Calculated properties

- MgZnTe2 (space group P-4m2), +0.5% biaxial strain in the (100) plane: DFT (LDA) energy relative to the unstrained structure 0.310 meV per atom, direction-averaged in-plane stress σip (positive for tension) 0.418 GPa
- Ca2Pd4SiGeAs2 (space group Amm2, No. 38): RPA@r²SCAN E_form -0.76 eV/atom
- HfTiSe2Te2 (space group P3m1), +2% biaxial strain in the (0001) plane, other dimensions held: r²SCAN+rVV10 mean distance to the closest neighbouring atom 2.698 angstrom, shortest Te nearest-neighbour distance 2.828 angstrom, maximum first-shell Te–neighbour separation r_max 2.883 angstrom
- IrRhCdIn (space group F-43m, No. 216): hybrid DFT (HSE06) (remark: without LO-TO splitting) highest Γ-point phonon frequency 186 cm⁻¹
- CsOsF6 (space group R-3, No. 148), -3% uniaxial strain parallel to [1-100]: r²SCAN+D3(BJ)-ATM highest spin magnetic moment among all atomic sites 1.672 μ_B, energy relative to the unstrained structure 1.695 meV per atom, uniaxial normal stress (compression negative) -1.114 GPa
- Sr2ThLi2S5 (space group C2/m, No. 12): DFT-PBEsol (remark: doubtful) hole eff. mass (directional harmonic avg.) 0.677 m₀
- D019 Fe3Sn (space group P63/mmc, No. 194), [11-20], [0001] shear strain component = +5.4%: AM05 density of states N(E) averaged over approximately EF ± 0.2 eV 0.674 states/eV per atom, spin polarization P close to the Fermi level -13.23 %, highest spin magnetic moment among all atomic sites 2.375 μ_B [observed: unstrained Fe3Sn (D0_19, P63/mmc): ordered moment = 2.27 μB (for Fe, 77 K)]
- MoPt2Zn (space group P4/mmm, No. 123): vdW-DF-cx E_form -0.50 eV/atom
- Ti4PtZn (space group P4/mmm, No. 123): PET-OMat-S (machine-learned potential) (remark: without LO-TO splitting) highest Γ-point phonon frequency 294 cm⁻¹
- NbTiPtSe6 (space group P3m1, No. 156): rVV10 (remark: without LO-TO splitting) highest Γ-point phonon frequency 279 cm⁻¹
- Ta5Cu (space group Cmmm): DFT (r2SCAN) ρ_calc 15.67 g/cm³, mean distance to the closest neighbouring atom 2.779 angstrom, cell length a 4.480 angstrom, unit-cell edge length b 10.23 angstrom, cell parameter along the c axis 4.479 angstrom, average Cu-site bond length (8 nearest neighbors) 2.783 angstrom
- BaAu3Ag2 (space group P6/mmm, No. 191): hybrid DFT (HSE06) (remark: without LO-TO splitting) highest Γ-point phonon frequency 159 cm⁻¹
- InGa3SbAs3 (space group Pm, No. 6): DFT-PBEsol cell volume per atom 25.4 Å³ per atom
- In2Al2P3Sb (space group R3m), +2% biaxial strain in the (11-20) plane: hybrid DFT (HSE06) theoretical Eg (direct) 0.823 eV, energy relative to the unstrained structure 8.786 meV per atom, direction-averaged in-plane stress σip (positive for tension) 2.748 GPa
- CrCo2Al (space group Fm-3m), -1% biaxial strain in the (001) plane: optB88-vdW density of states N(E) averaged over approximately EF ± 0.2 eV 1.025 states/eV per atom, average band velocity magnitude at EF 1.190 10⁵ m/s, spin polarization P close to the Fermi level 99.35 %, highest spin magnetic moment among all atomic sites 1.531 μ_B, energy relative to the unstrained structure 1.624 meV per atom, direction-averaged in-plane stress σip (positive for tension) -2.107 GPa
- ZnTaVO6 (space group P1, No. 1), (001)-plane biaxial strain: +3%: DFT-PBEsol ε(0) 16.8
- SrO3 (space group Aea2, No. 41), lattice fixed to that of CaO3: vdW-DF3-opt2 theoretical Eg (direct) 2.196 eV
- CuZn2GaTe4 (space group I-42m, No. 121), (100)-plane biaxial strain: +1.6%: DFT-PBEsol energy relative to the unstrained structure 2.929 meV per atom, direction-averaged in-plane stress σip (positive for tension) 1.056 GPa
- YIrH6 (space group R-3m): DFT (r2SCAN) cell volume per atom 8.4 Å³ per atom
- Ga2Al3P3As2 (space group Imm2, No. 44), under 1 GPa: GFN1-xTB (tight binding) cell volume per atom 21.6 Å³ per atom
- ScPdZnSn (space group F-43m, No. 216): PET-MAD-S 1.6 (machine-learned potential) K0 90 GPa
- W2Rh2CuAl3 (space group P4mm): hybrid DFT (HSE06) E_form -0.14 eV/atom
- MgBe2P2 (space group P-3m1, No. 164): LAK cell volume per atom 14.2 Å³ per atom
- 3R-MoSSe, under 2 GPa: DD-RSH-CAM theoretical E_gap 1.15 eV [observed: MoSSe (Janus 1H monolayer, P3m1): optical gap = 1.75 eV (monolayer, 77 K, photoluminescence)]
- Rh2CuAl5 (space group Pm, No. 6): DFT-PBEsol cell volume per atom 14.0 Å³ per atom
- Rb6OTe2 (space group P-3m1, No. 164): PBEsol+D4 E_form -1.00 eV/atom
- CdIn5 (space group P4/mmm, No. 123): DFT (r2SCAN) (remark: without LO-TO splitting) highest Γ-point phonon frequency 110 cm⁻¹
- Sc3ZnN (space group P63/m, No. 176): HISS density of states N(E) averaged over approximately EF ± 0.2 eV 0.139 states/eV per atom
- SnSi3 (space group P2/m), on the lattice of GeSi3: DFT-PBEsol density of states N(E) averaged over approximately EF ± 0.2 eV 0.095 states/eV per atom
- TiPdIn (space group P63/mmc, No. 194): hybrid DFT (HSE06) E_form -0.55 eV/atom
- Co7Cu (space group Fm-3m): hybrid DFT (HSE06) (remark: without LO-TO splitting) highest Γ-point phonon frequency 286 cm⁻¹
- Mg2ZnCdS4 (space group I-4): r²SCAN+D3(BJ) theoretical Eg (direct) 3.005 eV